Q: What does r2SCAN give for La2SnO5 (space group Pnma)?
A: The computed band gap is 3.48 eV.

Task: estimate the r2SCAN result for perovskite calcium zirconium sulfide (space group No. 62).
Answer: computed band gap 1.55 eV

Q: What does r2SCAN+rVV10 give for Cu2CrS4 (space group No. 121)?
A: The computed band gap is 0.39 eV.

Task: estimate the r2SCAN+rVV10 result for Dy2CdS4 (space group No. 227) (remark: 4f levels left out).
Answer: computed band gap 1.47 eV
In the lab, it shows a band gap of 2.5 eV (spinel, another study gives 1.20 eV).

Task: estimate the r2SCAN+rVV10 result for CaSnTe2 (space group No. 123).
Answer: computed band gap 0.38 eV

Task: estimate the r2SCAN+U result for CuNi3O4 (space group Cmmm).
Answer: computed band gap 0.50 eV

Task: estimate the r2SCAN result for suolunite (Ca2Si2O5(OH)2·H2O) (space group No. 43).
Answer: computed band gap 5.97 eV

Task: estimate the r2SCAN result for ScGaO3 (space group No. 194).
Answer: computed band gap 3.55 eV

Q: What does r2SCAN give for KCd(CO3)F (space group P-6c2)?
A: The computed band gap is 3.70 eV.
In the lab, KCd(CO3)F (P-6m2) shows an optical gap of 5.46 eV (powder, UV-vis diffuse reflectance).

Task: estimate the r2SCAN result for Sm2SnS5 (space group Pbam) (remark: 4f levels left out).
Answer: computed band gap 0.30 eV

Task: estimate the r2SCAN result for Na2Cu(NO3)4 (space group No. 14).
Answer: computed band gap 1.73 eV

Task: estimate the r2SCAN+U result for Co(VO)2(PO4)2 (space group No. 14).
Answer: computed band gap 1.77 eV

Task: estimate the r2SCAN result for GdY3O6 (space group No. 5).
Answer: computed band gap 4.38 eV

Task: estimate the r2SCAN result for Hf3N4 (hafnium(IV) nitride) (space group No. 12).
Answer: computed band gap 1.30 eV
Experiment gives Hf3N4 (cubic Th3P4 type, I-43d) a band gap of 1.8 eV (nearly direct; spectroscopy combined with theory, soft X-ray spectroscopy).

Q: What does r2SCAN+rVV10 give for La4N2Te2S (space group No. 12)?
A: The computed band gap is 0.83 eV.

Task: estimate the r2SCAN result for LaBiCu2O2S2 (space group No. 99).
Answer: computed band gap 0.78 eV